Compound & Symmetry & Case & Method & Remark & Result & experiment \\
\hline
WGe & P$\bar{6}$m2 & - & GGA-PBEsol & - & N(E) within ~0.2 eV of E$_F$ 0.285 states/eV per atom; mean Fermi speed 4.975 10⁵ m/s; arithmetic mean of the Voigt and Reuss shear moduli 108.3 GPa; Hill-averaged Young's modulus 278.2 GPa; C$_{11}$ 288.0 GPa; C$_{12}$ 125.3 GPa & - \\
Sr2SeSO2 & Cc & +3% biaxial strain in the (001) plane & GGA-PBEsol & - & longest S–neighbour distance in the first coordination sphere 1.710 angstrom; lattice strain perpendicular to the (001) planes -2.714 % & - \\
ordered In$_{0.5}$AlGa$_{0.5}$O$_3$ & R3 & +1% biaxial strain in the (0001) plane & PET-OMAD-S+D3(BJ) (machine-learned potential) & - & strain energy E$_s$ 2.743 meV per atom; average in-plane normal stress (+ tensile, − compressive) 4.578 GPa & - \\
ZrScPb2 & Pmmm & - & GGA-PBE & - & computed band gap 0.0 eV & - \\
Ta2NbN3 & P-6 & -3.6% biaxial strain in the (0001) plane, other dimensions held & GGA-PBE & - & computed band gap 0.0 eV & - \\
Al4B2N3P3 & P3m1 & - & DFT-LDA & - & N(E) within ~0.4 eV of E$_F$ 0.183 states/eV per atom & - \\
ordered Zr$_{0.5}$Ti$_{0.5}$Se$_2$ & - & freestanding sheet, +1% biaxial strain in its plane & MS2 & doubtful: the gap is so narrow that the bands may be crossed or inverted & computed smallest valence-to-conduction band gap at the same k-point 0.158 eV & - \\
MoW3S6Se2 & Cm & -1.6% uniaxial strain along [001] & rev-vdW-DF2 & - & hole effective mass (harmonic mean over directions) 0.724 m_0 & - \\
SnS & Fm-3m & on the lattice of PbS & GGA-PBE & - & arithmetic mean of the Voigt and Reuss shear moduli 26.86 GPa; Hill-averaged Young's modulus 65.35 GPa; C$_{11}$ 89.20 GPa; C$_{12}$ 13.02 GPa; C$_{44}$ 21.20 GPa; ν (Hill average) 0.216 & unstrained SnS (Pnma): shear modulus = 14.5 GPa (ultrasonic pulse echo), Young's modulus = 39.6 GPa (ultrasonic pulse echo), Poisson's ratio = 0.37 (ultrasonic pulse echo) \\
TaMoC$_2$ & P4/mmm & - & DFT-LDA & doubtful: it includes the strain energy of another functional's geometry & formation energy from the elements -0.3 eV per atom & - \\
In$_6$WSSe$_4$ & - & freestanding sheet & DFT-LDA & doubtful & vacuum work function 5.2 eV & - \\
W$_3$SnSSe$_7$ & P3m1 & - & GGA-PBE & - & computed band gap 0.0 eV & - \\
CaTiO2Se & P3m1 & - & GGA-PBE & - & hole effective mass (harmonic mean over directions) 0.574 m_0; arithmetic mean of the Voigt and Reuss shear moduli 38.25 GPa; Hill-averaged Young's modulus 101.8 GPa; C$_{11}$ 138.2 GPa; C$_{12}$ 92.66 GPa & - \\
Au$_3$CdSn & P3m1 & - & SevenNet-0 (machine-learned potential) & - & lowest zone-center optical phonon frequency (negative if imaginary) 23.32 cm-1 & - \\
hexagonal diamond silicon & - & - & Tersoff (force field) & - & lowest zone-center optical phonon frequency (negative if imaginary) 155.7 cm-1 & - \\
Co2VSi & Fm-3m & on the lattice of Co2FeSi & GGA-PBE & - & lowest zone-center optical phonon frequency (negative if imaginary) 236.8 cm-1 & - \\
Li2TaPO6 & R3 & - & TPSS & - & hole effective mass (harmonic mean over directions) 2.563 m_0 & - \\
CuCo2AlO4 & C2/m & +1.5% biaxial strain in the (001) plane & GGA-PBEsol & - & N(E) within ~0.2 eV of E$_F$ 0.346 states/eV per atom; strain energy E$_s$ 4.762 meV per atom; average in-plane normal stress (+ tensile, − compressive) 5.291 GPa & - \\
platinum ditelluride (PtTe$_2$) & P$\bar{3}$m1 & - & DFT-LDA & - & N(E) within ~0.2 eV of E$_F$ 0.424 states/eV per atom; mean Fermi speed 6.021 10⁵ m/s & - \\
FePtNi$_6$ & Pmm2 & - & EAM (force field) & - & lowest zone-center optical phonon frequency (negative if imaginary) 95.62 cm-1 & - \\
FeCr2Se4 & Fd-3m & - & GGA-PBEsol & - & magnetization M 0.3 Bohr magnetons per atom & - \\
CsH$_2$SbO$_4$ & P2$_1$ & -1.5% biaxial strain in the (001) plane & GGA-PBE & - & length of lattice vector a 5.085 angstrom; cell length b 6.917 angstrom; lattice constant c 8.576 angstrom; density 3.637 g/cc; average nearest-neighbour interatomic distance 1.521 angstrom; minimum distance from Sb to its nearest neighbors 1.881 angstrom & - \\
Pb$_2$CuCdO$_4$ & P4/mmm & at 1.5 GPa & GGA-PBE & - & volume 17 Å^3/atom & - \\
Ti$_3$SiO$_8$ & C2/m & -2% biaxial strain in the (001) plane & GFN1-xTB (tight binding) & - & computed smallest valence-to-conduction band gap at the same k-point 1.459 eV & - \\
ordered HgS$_{0.75}$Te$_{0.25}$ & I$\bar{4}$2m & Fmm2 order & SevenNet-l3i5 (machine-learned potential) & - & highest Gamma-point phonon wavenumber of the calculated cell 243.8 cm-1; total-energy difference E − E(ordered P$\bar{4}$m2) 2.407 meV per atom & - \\
ordered Hg$_{0.5}$Zn$_{0.5}$Se & P3m1 & - & SevenNet-0 (machine-learned potential) & - & compression modulus 47 GPa & - \\
In$_3$Sr & P6$_3$/mmc & - & PET-MAD-S 1.6 (machine-learned potential) & - & formation energy from the elements -0.4 eV per atom & - \\
hemimorphite (H$_2$Zn$_2$SiO$_5$) & - & - & MACE-MPA-0 (machine-learned potential) & - & volume 12 Å^3/atom & volume = 11.46 Å³/atom (70 K, diffraction) \\
zinc-blende cadmium telluride & - & -1% uniaxial strain along [001] & r2SCAN meta-GGA & - & density 5.663 g/cc; average nearest-neighbour interatomic distance 2.838 angstrom; minimum distance from Cd to its nearest neighbors 2.838 angstrom; longest Cd–neighbour distance in the first coordination sphere 2.838 angstrom; average lateral strain 0.407 % & unstrained CdTe (F-43m): density = 5.85 g/cm³ (polycrystal, hot-pressed) \\
Pt$_2$BC$_2$ & I4/mmm & - & SevenNet-l3i5 (machine-learned potential) & without LO-TO splitting & highest phonon wavenumber at q = 0 (without LO–TO splitting) 1237 cm-1 & - \\
Ge$_2$SbGaS$_5$ & P3m1 & - & rev-vdW-DF2 & - & volume 21 Å^3/atom & - \\
NaAgCuF$_4$ & Pc & - & PBEsol+U & doubtful & hole effective mass (harmonic mean over directions) 4.629 m_0 & - \\